Ir₃Pt (No. 221) / rVV10 / bulk modulus K: 292 GPa
chalcopyrite silver aluminum sulfide / PET-OMAD-S (machine-learned potential) / bulk modulus K: 71 GPa
Li₂AgAu (No. 225) / PET-OMat-S (machine-learned potential) / bulk modulus K: 48 GPa
Sc (Im-3m) / AM05 / bulk modulus K: 58 GPa [observed: Sc (α, close-packed hexagonal, P63/mmc): bulk modulus 56.6 GPa (300 K)]
ZnHgSeTe (P3m1) / GGA-PBE / bulk modulus K: 42 GPa
SrAgPO₄ (No. 63) / MACE-MPA-0+D3(BJ) (machine-learned potential) / bulk modulus K: 85 GPa
IrMo2Al (P4/mmm) / GGA-PBEsol / bulk modulus K: 245 GPa
BiSbSe₂Te (No. 160) / PBE+D3(BJ) / bulk modulus K: 40 GPa [observed: BiSbSe2Te (alloy, R-3m): bulk modulus 46.5 GPa (high-pressure X-ray diffraction)]